| Compound | Space group | System | Theory | Remark | Result | measured |
|---|---|---|---|---|---|---|
| Br4HgNa2 | Cmmm | - | PET-OMat-S (machine-learned potential) | without LO-TO splitting | top zone-centre optical mode 171 cm-1 | - |
| Fe8P2Sb5As | Cm | - | DFT-PBEsol | doubtful | calculated electronic band gap 0.00 eV | - |
| Al2GaInS2Se2 | P1 | - | DFT (LDA) | doubtful: it includes the strain energy of another functional's geometry | ΔHf -0.65 eV/atom | - |
| AgAs2BiSe6 | - | two-dimensional (2D) nanosheet, with the lattice vectors of AgP2BiSe6 | DFT (LDA) | doubtful | E_vac − E_CBM 5.15 eV | - |
| Ca2ScTaO6 | P4/mmm | - | DFT (r2SCAN) | doubtful | electron effective mass m* 0.45 mₑ | - |
| CuIrRuZn | F-43m | - | optB88-vdW | - | average Fermi velocity 2.222 10⁵ m/s | - |
| copper(I) dicyanamide | Pnma | +2% biaxial strain in (001), no Poisson relaxation | DFT (r2SCAN) | - | average nearest-neighbor distance 1.296 Å; d_min(Cu–first shell) 1.806 Å; maximum first-shell bond length around copper 1.809 Å | - |
| silver gallium telluride | P-4m2 | - | optB86b-vdW | - | mean atomic volume 30.8 Å³/atom | AgGaTe2 (I-42d): volume 29.51 Å³/atom (diffraction) |
| AgAuCoIn | I-4m2 | at a pressure of 6 GPa | r2SCAN+rVV10 | doubtful | density of electronic states g(E) within roughly 0.4 eV on either side of the Fermi level 0.379 states/eV per atom; largest local spin magnetic moment μ_spin 1.861 Bohr magnetons | - |
| B2 rhodium aluminide | - | - | DFT (r2SCAN) | - | mean atomic volume 13.2 Å³/atom | - |
| BrCe2ClSe2 | P-4m2 | [001] axis strained uniaxially by +2% | PBEsol+SOC | - | density of electronic states g(E) within roughly 0.2 eV on either side of the Fermi level 2.759 states/eV per atom; largest local spin magnetic moment μ_spin 0.872 Bohr magnetons; magnitude of the largest atomic orbital magnetic moment 1.067 Bohr magnetons | - |
| AuCrPPt4 | P4/mmm | - | BEEF-vdW | - | ΔHf -0.24 eV/atom | - |
| V3Cr4Si | Pmmm | - | DFT (LDA) | doubtful: it includes the strain energy of another functional's geometry | ΔHf -0.15 eV/atom | - |
| F18GeSn2Sr3 | R32 | - | PET-MAD-S 1.6 (machine-learned potential) | - | mean atomic volume 16.2 Å³/atom | - |
| ReCl6 | P-31m | - | rev-vdW-DF2 | - | net spin moment 0.14 μB per atom | - |
| C6H6In2F2O4 | P-1 | at a pressure of 1 GPa | r2SCAN+D3(BJ) | doubtful | mh* (harmonic average over directions) 1.455 mₑ | - |
| Cd3S2Te2Zn | P3m1 | - | Stillinger-Weber (force field) | - | bulk modulus K 54 GPa | - |
| Zn2SnGeO6 | R3 | - | DFT-PBEsol | - | electron effective mass m* 0.20 mₑ | - |
| Sc3GaSe3S3 | R3 | - | DFT (r2SCAN) | - | electron effective mass m* 0.98 mₑ | - |
| BrCa2FeO3 | P4/nmm | - | rVV10 | not the ground state | lowest optical phonon frequency at Γ (imaginary shown as negative) 37.18 cm-1 | - |
| barium titanium sulfide | P3m1 | - | DFT (r2SCAN) | - | electron effective mass m* 1.04 mₑ | - |
| silica | P21/c | -2.25% biaxial strain in (100), no Poisson relaxation | DFT (r2SCAN) | without LO-TO splitting | top zone-centre optical mode 1274 cm-1 | unstrained SiO2 (rutile (stishovite), P42/mnm): highest zone-centre phonon 967 cm⁻¹ (Raman scattering) |
| Lu3O6Sc | R-3 | - | r2SCAN-L | doubtful: it includes the strain energy of another functional's geometry | ΔHf -3.76 eV/atom | - |
| HMgPRa | P3m1 | - | DFT (r2SCAN) | - | calculated electronic band gap 2.37 eV | - |
| Ge4Nb4TaTi | P4/m | +1.5% (110) biaxial strain | PET-MAD-S 1.6 (machine-learned potential) | - | mean atomic volume 16.8 Å³/atom | - |
| Pb3S4Sn | Pm-3m | - | DFT (LDA) | - | calculated electronic band gap 0.00 eV | - |
| BiMn2Pd12Sb | I4/mmm | in the ferromagnetic phase | MS0 | - | calculated electronic band gap 0.00 eV | - |
| neon | Im-3m | - | r2SCAN+D3(BJ) | - | electron effective mass m* 0.76 mₑ | Ne (solid, Fm-3m): electron mass 0.5 m_e (from Wannier series of CH3I impurity, impurity exciton spectra) |
| CaCoS6Sr2 | P21/c | with the lattice vectors of Sr2CaIrS6 | DFT (r2SCAN) | - | elastic-constant Debye temperature TD 303.9 K | - |
| RbKLiP | P63mc | - | DFT (r2SCAN) | doubtful: it relaxed to a cell whose proportions differ from the given one's by over 8% | electron effective mass m* 0.21 mₑ | - |
| Au2C3Ga2 | R3m | with the lattice vectors of Au2Al2C3 | AM05 | - | density of electronic states g(E) within roughly 0.2 eV on either side of the Fermi level 0.329 states/eV per atom | - |
| Al4InIr5 | P4/mmm | - | PET-OMAD-S (machine-learned potential) | - | mean atomic volume 14.0 Å³/atom | - |